Calculated properties

Within r2SCAN, cubic Cs2 F6 Li1 Rh1 [Fm-3m] is found to have an onset energy of strong light absorption (abs. coeff. 10/μm) of 5.360 eV, an optical reflectivity at a wavelength of 589 nm of 6.855 %, a real part of the complex refractive index at 589 nm of 1.709, an extinction coefficient at 589 nm of 0.000, a real part of the complex refractive index at 193 nm of 2.961 and an extinction coefficient at 193 nm of 0.720.

Within PET-OMat-S (machine-learned potential), tetragonal Co2 Hf2 In1 Ir2 Sn1 [P-4m2] is found to have a mean atomic volume of 17 Å³/atom.

trigonal Al3 Ba2 O8 Sc1 [P3] was studied in PBEsol (remark: doubtful), where its hole effective mass (harmonic mean over directions) equals 4.163 mₑ.

Within PET-OMAD-S (machine-learned potential), cubic Ca1 Cu1 [Pm-3m] is found to have a Hill-averaged shear modulus GH of 20.72 GPa, an E_Hill of 53.43 GPa, a c11 of 64.56 GPa, a c12 of 31.06 GPa, a c44 of 23.89 GPa and a VRH Poisson's ratio of 0.289.

AsS [Cmc21] was studied in LDA (remark: doubtful: it includes the strain energy of another functional's geometry), where its total energy with respect to the C2/c structure equals 164.4 meV/atom.

Measurements on Pb2O3 (P21/c) find a formation enthalpy of -491.7 kJ/mol (298 K). Within r2SCAN, Pb2O3 [P21/c] is found to have a formation energy from the elements of -1.1 eV per atom.

monoclinic Bi1 F5 Ni1 [C2/c] (↑↑↓↓ spin order) was studied in PBEsol, where its maximum site-projected spin moment equals 1.648 μB and its ΔE with respect to the FM-start solution equals -21.65 meV per Ni atom.

trigonal Co3 Ge2 Si1 [P-3m1] was studied in r2SCAN (remark: doubtful), where its mean atomic volume equals 12 Å³/atom.

Within HSE06, orthorhombic Ba1 Cu4 Se3 [Cmcm] (ε_biax = +1.5% in the (100) plane) is found to have a computed direct band gap of 0.768 eV.

trigonal Mg2 Pb1 Se2 Sn1 Te2 [P3m1] (ε_biax = -3% in the (0001) plane) was studied in SCAN, where its mean atomic volume equals 30 Å³/atom.

TiBr2Cl [Ama2] was studied in HSE12, where its computed E_gap equals 0.0 eV.

Within PBEsol, rhombohedral Cd1 In1 Sb1 Se1 [R3m] is found to have a formation energy from the elements of -0.3 eV per atom.

Within LAK, orthorhombic Ge3 Ta1 Ti1 V1 [Imm2] (at p = 10 GPa) is found to have an average DOS within approximately ±0.2 eV of the Fermi level of 0.651 states/eV per atom.

trigonal C1 Hf4 O1 Si2 [P-3m1] was studied in PBEsol, where its min. optical phonon freq. at Γ (imag. as negative) equals 64.19 cm⁻¹.

Within MACE-MPA-0 (machine-learned potential), chalcopyrite zinc tin antimonide (ε_biax = -1% in the (110) plane) is found to have a mean atomic volume of 32 Å³/atom.

monoclinic lead cobalt tungstate [C2/m] was studied in PBEsol+SOC, where its total magnetic moment per atom equals 0.3 Bohr magnetons per atom.

In the lab, InAs (F-43m) shows a volume of 27.79 Å³/atom (diffraction). rock-salt indium(III) arsenide [Fm-3m] was studied in PBEsol, where its mean atomic volume equals 23 Å³/atom.

rhombohedral B4 Ga3 N4 P3 [R3m] (at p = 4.5 GPa) was studied in r2SCAN+rVV10, where its volume change equals -3.938 %.

cubic lanthanum diphosphide [Fm-3m] was studied in MACE-MPA-0 (machine-learned potential) (remark: doubtful: the cell is unstable against strain in DFT), where its c11 equals -13.13 GPa, its c12 equals 90.01 GPa and its c44 equals -1.77 GPa.

tetragonal ordered Pd2Ge0.5Si0.5 [P4/mmm] was studied in PBEsol+SOC, where its average DOS within approximately ±0.2 eV of the Fermi level equals 0.334 states/eV per atom.

Within PBEsol, GaAl4N2As3 [I-4m2] (remark: without LO-TO splitting) is found to have a highest phonon wavenumber at q = 0 (without LO–TO splitting) of 530 cm⁻¹.

Within HISS, tetragonal As1 Cs2 Mg4 Rb2 Sb3 [I4mm] (in the unit cell of Cs2K2Mg4Sb3As) is found to have a c13 of 13.33 GPa, a c33 of 28.14 GPa, a c44 of 9.00 GPa, a VRH Poisson's ratio of 0.243, a longitudinal sound velocity vl (polycrystalline) of 3.202 km/s and a vt (polycrystal) of 1.866 km/s.

Experimentally, unstrained WSi2 (I4/mmm) has a volume of 13.48 Å³/atom (diffraction). hexagonal WSi2 [P6222] (+2% uniaxial strain along [0001]) was studied in PBEsol, where its mean atomic volume equals 13 Å³/atom.

Within LDA, MgHg4SeTe4 [Imm2] is found to have a formation energy from the elements of -0.3 eV per atom.